Simulation summary

Q: What does r2SCAN meta-GGA give for Ti4Co7Ge3Si3 (space group No. 160) (at 4 gigapascals)?
A: The unit-cell parameter a is 10.55 Å, the c is 6.476 Å, the D_calc is 7.229 g/cm^3, the mean nearest-neighbour (NN) spacing is 2.367 Å, the shortest Co nearest-neighbour distance is 2.270 Å and the longest Co–X distance (X = first-shell neighbor) is 2.678 Å.

Task: estimate the DFT (PBE) result for Mn6AgGe4 (space group No. 166).
Answer: unit-cell parameter a 5.221 Å and c 19.73 Å

Task: estimate the r2SCAN meta-GGA result for cubic perovskite YAlO3 (space group No. 221) (at 5 gigapascals).
Answer: unit-cell parameter a 3.655 Å, D_calc 5.574 g/cm^3, mean nearest-neighbour (NN) spacing 1.979 Å, shortest Y nearest-neighbour distance 2.584 Å, longest Y–X distance (X = first-shell neighbor) 2.584 Å and change in cell volume -2.109 %
Experiment gives YAlO3 (orthorhombic perovskite, Pnma) at ambient pressure a density of 5.35 g/cm³.

Q: What does DFT (PBEsol) give for InGa2P3 (space group P3m1)?
A: The unit-cell parameter a is 3.948 Å, the c is 9.715 Å, the D_calc is 4.395 g/cm^3, the mean nearest-neighbour (NN) spacing is 2.382 Å, the shortest In nearest-neighbour distance is 2.480 Å and the longest In–X distance (X = first-shell neighbor) is 2.539 Å.

Q: What does DFT (PBEsol) give for AuBiSe2 (space group No. 156)?
A: The unit-cell parameter a is 4.320 Å, the c is 7.092 Å, the D_calc is 8.170 g/cm^3, the mean nearest-neighbour (NN) spacing is 2.699 Å, the shortest Bi nearest-neighbour distance is 2.872 Å and the longest Bi–X distance (X = first-shell neighbor) is 2.876 Å.

Q: What does PBE+U give for LiTmMnO4 (space group P4/nmm)?
A: The unit-cell parameter a is 3.662 Å and the c is 11.90 Å.

Task: estimate the DFT-LDA result for WCrSi4 (space group Cmmm) (+0.8% biaxial strain in the (001) plane).
Answer: unit-cell parameter a 4.464 Å, b-axis length 7.702 Å, c 4.407 Å, D_calc 7.632 g/cm^3, mean nearest-neighbour (NN) spacing 2.528 Å and shortest Si nearest-neighbour distance 2.492 Å

Task: estimate the DFT (PBEsol) result for CaMg2Bi2 (space group No. 164) (-3% [11-20] uniaxial strain).
Answer: unit-cell parameter a 4.732 Å, c 7.647 Å, D_calc 5.791 g/cm^3, mean nearest-neighbour (NN) spacing 2.960 Å, shortest Bi nearest-neighbour distance 2.889 Å and longest Bi–X distance (X = first-shell neighbor) 3.287 Å
In experiments on unstrained CaMg2Bi2 (Al2CaSi2 type, P-3m1), the density is 5.8 g/cm³ (direct density measurement). In experiments on unstrained CaMg2Bi2 (P-3m1), a = 4.73, c = 7.68 Å (diffraction).

Task: estimate the DFT (PBE) result for IrCo4Al7 (space group No. 47) (under biaxial strain of +0.5% in the (001) plane).
Answer: unit-cell parameter a 4.190 Å, b-axis length 5.315 Å, c 8.114 Å, D_calc 5.669 g/cm^3, mean nearest-neighbour (NN) spacing 2.431 Å and shortest Co nearest-neighbour distance 2.401 Å

Q: What does DFT (PBEsol) give for In2GaAl3N6 (space group Cm) (-1.2% uniaxial strain along [100])?
A: The unit-cell parameter a is 11.86 Å, the b-axis length is 3.255 Å, the c is 7.757 Å, the D_calc is 5.319 g/cm^3, the mean nearest-neighbour (NN) spacing is 1.937 Å and the shortest N nearest-neighbour distance is 1.887 Å.

Task: estimate the DFT-LDA result for MnO (space group No. 119).
Answer: unit-cell parameter a 3.270 Å, c 4.226 Å, D_calc 5.214 g/cm^3, mean nearest-neighbour (NN) spacing 1.947 Å, shortest O nearest-neighbour distance 1.947 Å and longest O–X distance (X = first-shell neighbor) 1.947 Å
As measured, MnO (manganosite, Fm-3m) has a density of 5.36 g/cm³.

Task: estimate the DFT (PBEsol) result for Pt2CuAl (space group P4/mmm) (+2.4% uniaxial strain along [001]).
Answer: unit-cell parameter a 3.910 Å, c 3.584 Å, D_calc 14.57 g/cm^3, mean nearest-neighbour (NN) spacing 2.652 Å, shortest Cu nearest-neighbour distance 2.652 Å and longest Cu–X distance (X = first-shell neighbor) 2.765 Å

Task: estimate the DFT (PBEsol) result for LaSb5O12 (space group No. 166).
Answer: unit-cell parameter a 7.309 Å, c 16.46 Å, D_calc 6.147 g/cm^3, mean nearest-neighbour (NN) spacing 2.027 Å, shortest O nearest-neighbour distance 1.990 Å and longest O–X distance (X = first-shell neighbor) 1.990 Å
Measurements on LaSb5O12 (R-3m) find a = 7.271, c = 16.467 Å (single crystal, 295 K, single-crystal XRD).

Task: estimate the r2SCAN meta-GGA result for YSc3AlN5 (space group Imm2).
Answer: unit-cell parameter a 3.163 Å, b-axis length 4.590 Å, c 15.89 Å, D_calc 4.617 g/cm^3, mean nearest-neighbour (NN) spacing 2.195 Å and shortest Y nearest-neighbour distance 2.296 Å

Q: What does DFT (PBEsol) give for Sr2FeO3Cl (space group No. 129) (-1.5% [110] uniaxial strain)?
A: The unit-cell parameter a is 3.853 Å, the c is 14.39 Å, the D_calc is 4.889 g/cm^3, the mean nearest-neighbour (NN) spacing is 2.238 Å, the shortest Fe nearest-neighbour distance is 1.914 Å and the longest Fe–X distance (X = first-shell neighbor) is 1.950 Å.
As measured, unstrained Sr2FeO3Cl (P4/nmm) has a = 3.924, c = 14.298 Å (diffraction).

Q: What does r2SCAN meta-GGA give for Nb5MoC3B3 (space group No. 156)?
A: The unit-cell parameter a is 3.264 Å, the c is 15.05 Å, the D_calc is 7.524 g/cm^3, the mean nearest-neighbour (NN) spacing is 2.204 Å and the longest B–X distance (X = first-shell neighbor) is 2.654 Å.